Computed values

According to PET-OMAD-S (machine-learned potential), SnGe₄Si [C2] has a formation energy of 0.14 eV/atom.
According to PET-OMat-S (machine-learned potential), CoNiTe₂ [R3̄m] has a formation energy of 0.06 eV/atom.
At the DFT (PBE) level, GeSSe [I2₁2₁2₁] shows a formation energy of -0.28 eV/atom.
In experiments on Mg2SiO4 (Pnma), the formation enthalpy is -2174 kJ/mol (298 K). According to PBE+D3, forsterite (magnesium orthosilicate) (remark: doubtful: it includes the strain energy of another functional's geometry) has a formation energy of -2.90 eV/atom.
At the PBE+U level, CaMn₂F₁₀ [C2] shows a formation energy of -2.88 eV/atom.
At the PET-OMat-S (machine-learned potential) level, Y2Re4SiGeC2 [Amm2] shows a formation energy of -0.39 eV/atom.
According to rev-vdW-DF2, PbGe₂SiTe₅ [P3m1] has a formation energy of -0.06 eV/atom.
At the DFT (PBEsol) level, Ta2Nb3VN6 [P3m1] shows a formation energy of -1.35 eV/atom.
According to DFT (PBE), Ta₂PSbS₂ [Cm] has a formation energy of -0.61 eV/atom.
In experiments on PtMg2 (I4/mcm), the formation enthalpy is -196 kJ/mol (at 298 K, by solution calorimetry). At the DFT (PBE) level, PtMg₂ [Fm3̄m] shows a formation energy of -0.63 eV/atom.
At the DFT (PBEsol) level, TiNbCo₆ [P6̄m2] (remark: doubtful) shows a formation energy of -0.19 eV/atom.
At the DFT (PBE) level, HfSiC₂ [P6₃mc] shows a formation energy of -0.05 eV/atom.
According to MS2, K₂As₄S₇ [C2/c] (remark: doubtful: it includes the strain energy of another functional's geometry) has a formation energy of -0.50 eV/atom.
According to AM05, PdCu₇In₄ [P3̄m1] has a formation energy of -0.05 eV/atom.
At the DFT-LDA level, TiMoS₃Se [P3m1] shows a formation energy of -1.14 eV/atom.
At the MACE-MPA-0 (machine-learned potential) level, SnCdO₂ [Cm] (Cm-ordered, unlike-pair fraction 33%) shows a formation energy of -1.26 eV/atom.
At the r2SCAN meta-GGA level, Ca₅Ga₂As₆ [Pbam] shows a formation energy of -1.13 eV/atom.
According to rVV10, SnGe₃Se₃Te [Pm] has a formation energy of -0.26 eV/atom.
At the r2SCAN+D3(BJ) level, Cu₂ZnPbS₄ [I4̄] (remark: doubtful: it includes the strain energy of another functional's geometry) shows a formation energy of -0.52 eV/atom.
At the DFT (PBEsol) level, Pd₂MgNiO₄ [C2/m] (remark: doubtful: it includes the strain energy of another functional's geometry) shows a formation energy of -1.13 eV/atom.
At the PET-OMat-S (machine-learned potential) level, RuSn₂ [I4/mcm] shows a formation energy of -0.13 eV/atom.
According to PET-OMat-S (machine-learned potential), Mo₃RuPd₂Si₃ [P3m1] has a formation energy of 0.06 eV/atom.
At the r2SCAN meta-GGA level, Sb₃AlAs₄ [Pmm2] (remark: doubtful: it includes the strain energy of another functional's geometry) shows a formation energy of -0.03 eV/atom.
At the PET-OMAD-S (machine-learned potential) level, Sn₂GeC [P3m1] shows a formation energy of 0.63 eV/atom.
According to DFT-LDA, NbMoTe₄ [Cm] (remark: doubtful: it includes the strain energy of another functional's geometry) has a formation energy of -0.36 eV/atom.
In the lab, TiFeO3 (trigonal, R-3) shows a formation enthalpy of -1237.6 kJ/mol (298 K). At the DFT (PBE) level, perovskite TiFeO₃ (remark: not the ground state; doubtful: it includes the strain energy of another functional's geometry) shows a formation energy of -2.22 eV/atom.
According to MACE-MPA-0 (machine-learned potential), NiCuIn [P3m1] has a formation energy of 0.05 eV/atom.
According to PET-MAD-S 1.6 (machine-learned potential), Al₃B₃N₅As [Amm2] (remark: doubtful: it includes the strain energy of another functional's geometry) has a formation energy of -0.60 eV/atom.
Experimentally, NaOH (Cmcm) has a formation enthalpy of -425.61 kJ/mol, or -1.4704 eV/atom (298.15 K). According to r2SCAN+D4, α-sodium hydroxide [Cmcm] has a formation energy of -1.48 eV/atom.
At the DFT (PBEsol) level, Ca₂Ag₂CTe [P6̄m2] shows a formation energy of 0.08 eV/atom.
At the WC level, Ni₄AgCuSn₂ [R3m] (remark: doubtful: it includes the strain energy of another functional's geometry) shows a formation energy of -0.01 eV/atom.
According to DFT (PBE), B₄PN₃ [P4̄3m] has a formation energy of -0.53 eV/atom.